MACE-MPA-0 (machine-learned potential) run on Co4GeSn (space group P-6m2) finished: cell volume per atom = 12.7 Å^3/atom
DFT (PBE) run on Zr3Si3N8 (space group Imm2) finished: cell volume per atom = 11.9 Å^3/atom
PET-MAD-S 1.6 (machine-learned potential) run on HZO (space group P-4m2), -1.5% biaxial strain in the (001) plane finished: cell volume per atom = 10.9 Å^3/atom
MACE-MPA-0 (machine-learned potential) run on Al3In3N2P4 (space group P3m1) finished: cell volume per atom = 19.8 Å^3/atom
rigid-ion Morse (force field) run on ZnMgO2 (space group Cmmm) finished: cell volume per atom = 12.4 Å^3/atom
PET-OMAD-S (machine-learned potential) run on NiCoB2 (space group P21/m), -1% uniaxial strain along [100] finished: cell volume per atom = 7.6 Å^3/atom
PET-OMat-S (machine-learned potential) run on Ga4PAs3 (space group P3m1) finished: cell volume per atom = 23.0 Å^3/atom
DFT (LDA) run on ZrGe2SiO8 (space group Cmm2) finished: cell volume per atom = 9.6 Å^3/atom
DFT (LDA) run on Fe2BiScO6 (space group R3) finished: cell volume per atom = 10.6 Å^3/atom
DFT (PBE) run on RuZrSi (space group P-62m) finished: cell volume per atom = 16.1 Å^3/atom; vs experimental value: volume 15.78 Å³/atom (diffraction)
PET-OMAD-S (machine-learned potential) run on OsSi (space group Pm-3m) finished: cell volume per atom = 12.6 Å^3/atom; vs experimental value: OsSi (P213): volume 13.22 Å³/atom (diffraction)
DFT (PBE) run on HfWS5 (space group Pmn21), at 2.5 GPa finished: cell volume per atom = 25.5 Å^3/atom